At the DFT-r2SCAN level, RuNbN (P4/nmm) (remark: the magnetic order is undecided) shows a maximum local magnetic moment of 0.06 μB, a magnetization of 0.02 T, an absolute DOS spin polarization at EF of 8 % and a magnetic energy difference ΔE = E_other − EFM (lowest-energy other order) of 0.2 meV per magnetic atom. According to DFT-r2SCAN, HoCo2CuB2 (Cmmm) (remark: 4f moments left out) has a maximum local magnetic moment of 0.62 μB, a magnetization of 0.00 T, an absolute DOS spin polarization at EF of 0.00 % and a magnetic energy difference ΔE = E_other − EFM (lowest-energy other order) of -14.5 meV per magnetic atom. At the DFT-r2SCAN level, Al₂B₈Co₇Fe₂ (No. 44) (remark: the magnetic order is undecided) shows a maximum local magnetic moment of 1.82 μB, a magnetization of 0.00 T, an absolute DOS spin polarization at EF of 0.00 % and a magnetic energy difference ΔE = E_other − EFM (lowest-energy other order) of -20 meV per magnetic atom. According to DFT-r2SCAN, O₄VYb (No. 141) (remark: the magnetic order is undecided) has a maximum local magnetic moment of 0.96 μB and a magnetization of 0.00 T. At the r²SCAN+U level, WO2F (C2/c) shows a maximum local magnetic moment of 0.45 μB, a magnetization of 0.00 T and a magnetic energy difference ΔE = E_other − EFM (lowest-energy other order) of -17 meV per magnetic atom. Experiment gives FePd3 (Pm-3m) a saturation moment per atom of 1.1 μB (magnetic induction). Experiment gives FePd3 (ordered, Pm-3m) an ordered moment of 3.1 μB (for Fe). At the DFT-r2SCAN level, FePd₃ (No. 166) shows a maximum local magnetic moment of 3.57 μB, a magnetization of 0.89 T, an absolute DOS spin polarization at EF of 53 % and a magnetic energy difference ΔE = E_other − EFM (lowest-energy other order) of 47 meV per magnetic atom. According to DFT-r2SCAN, Cu₃GdMnNi (No. 38) has a maximum local magnetic moment of 7.21 μB, a magnetization of 0.47 T, an absolute DOS spin polarization at EF of 11 % and a magnetic energy difference ΔE = E_other − EFM (lowest-energy other order) of -116 meV per magnetic atom. According to DFT-r2SCAN, CoFe2S3 (Imm2) has a maximum local magnetic moment of 3.15 μB and a magnetization of 0.00 T. At the r²SCAN+U level, johannsenite (CaMnO₆Si₂) shows a maximum local magnetic moment of 4.22 μB, a magnetization of 0.00 T and a magnetic energy difference ΔE = E_other − EFM (lowest-energy other order) of -9 meV per magnetic atom. According to r²SCAN+rVV10, VPS3 (C2/m) has a maximum local magnetic moment of 2.23 μB, a magnetization of 0.00 T and a magnetic energy difference ΔE = E_other − EFM (lowest-energy other order) of -281 meV per magnetic atom. At the DFT-r2SCAN level, VZr (No. 221) shows a maximum local magnetic moment of 2.52 μB, a magnetization of 0.00 T, an absolute DOS spin polarization at EF of 0.00 % and a magnetic energy difference ΔE = E_other − EFM (lowest-energy other order) of -228 meV per magnetic atom. At the r²SCAN+U level, Ba₇Ni₂O₉ (No. 225) shows a maximum local magnetic moment of 1.69 μB, a magnetization of 0.00 T and a magnetic energy difference ΔE = E_other − EFM (lowest-energy other order) of -20 meV per magnetic atom. At the DFT-r2SCAN level, Mg2MnCu3Sb2As (Imm2) shows a maximum local magnetic moment of 4.18 μB, a magnetization of 0.00 T, an absolute DOS spin polarization at EF of 0.00 % and a magnetic energy difference ΔE = E_other − EFM (lowest-energy other order) of -30 meV per magnetic atom. At the DFT-HSE06 level, Eu₂O₆PrTa (No. 14) (remark: 4f moments left out) shows a maximum local magnetic moment of 6.76 μB, a magnetization of 0.00 T and a magnetic energy difference ΔE = E_other − EFM (lowest-energy other order) of -1 meV per magnetic atom. According to r²SCAN+U, Ti2V3O10 (Pmn21) (remark: the magnetic order is undecided) has a maximum local magnetic moment of 0.82 μB, a magnetization of 0.00 T and a magnetic energy difference ΔE = E_other − EFM (lowest-energy other order) of 0.0 meV per magnetic atom. At the r²SCAN+rVV10 level, LiS₂V (No. 12) shows a maximum local magnetic moment of 1.66 μB, a magnetization of 0.00 T and a magnetic energy difference ΔE = E_other − EFM (lowest-energy other order) of -8 meV per magnetic atom.